Computed values

According to DFT (PBEsol), a neutral In vacancy (site 1 of 3) in In3Al3PAs5 (P3m1) (36-atom cell) (remark: doubtful: the moment doesn't fit the electron count, so bands are partly filled on this k-mesh) has a theoretical energy of the lowest unoccupied state relative to the highest occupied state of 0.000 eV.
At the DFT (PBEsol) level, a neutral Ru vacancy (V_{Ru}) in RuNi (R-3m, no. 166) (32-atom supercell, Ru-rich conditions) shows a defect formation energy of 1.70 eV.
Measurements on WSSe (P3m1) find an optical gap of 1.9 eV (film, 1 layer, 0 K, photoluminescence). At the HSE06@PBE level, an isolated sheet of WSSe (Cm, no. 8) (thickness of 3 layers) shows a theoretical Eg of 1.56 eV.
At the DFT (PBE) level, matlockite-type SrFI (remark: doubtful) shows a mean atomic volume of 30.1 Å^3/atom.
According to DFT-LDA, Sn2SiC (R3m) has a heat of formation of 0.57 eV per atom.
According to PET-OMat-S (machine-learned potential), NbW2 (P-3m1, no. 164) has a heat of formation of -0.05 eV per atom.
At the B3LYP level, N at the O position (N_{O}) (site 5 of 5) in Pb2HfSnO6 (Amm2, no. 38) (doped with 16.7% nitrogen) shows a total magnetic moment per cell of 1 Bohr magnetons and a max. atomic spin moment ms of 0.572 Bohr magnetons.
According to HSE06@PBE, Mg2SnZn9O12 (P31m, no. 157) has a theoretical Eg of 1.16 eV.